First-principles data

GLLB-SC gives the (10-10) surface of 2H-SiC (P63mc) (13.3 Å film, hydrogen-capped) a computed smallest valence-to-conduction band gap at the same k-point of 4.676 eV. Measurements on bulk SiC (3C, F-43m) find a smallest direct gap of 6.0 eV (298 K).
PBE predicts that the SnGeSe₂(110) surface (Cmc2₁, orthorhombic) (d_slab = 8.3 Å) has an EA of 3.83 eV.
PBE gives GeSiO₄ (P2₁, monoclinic) a V/N of 16.0 Å³/atom.
PBE+D3(BJ) predicts that ZrVS2Se2 (Pm) has a ΔE_f of -1.10 eV per atom.
SevenNet-l3i5 (machine-learned potential) gives Ga₅AlPN₅ (Cm, monoclinic) a V/N of 12.7 Å³/atom.
PBE predicts that ErVO4 (I41/amd) has a net magnetization of 0.50 μ_B/atom.
PET-OMAD-S (machine-learned potential) predicts that a substitutional niobium impurity at the titanium site (site 3 of 3) in Be₄HfTi₃Si₄ (P2/m, monoclinic) (sublattice concentration 1/6) has a substitution energy E_sub of 0.21 eV.
PBE gives Ni₂B (I4/mcm, tetragonal) an a of 4.971 Å, a c of 4.273 Å, a mass density of 8.064 g/cm^3, an average distance from each atom to its closest neighbor of 2.132 Å and an average distance from Ni to its 15 nearest neighbors of 2.472 Å. As measured, Ni2B (I4/mcm) has a = 4.991, c = 4.247 Å (XRD) and a density of 7.9 g/cm³ (CuAl2 type).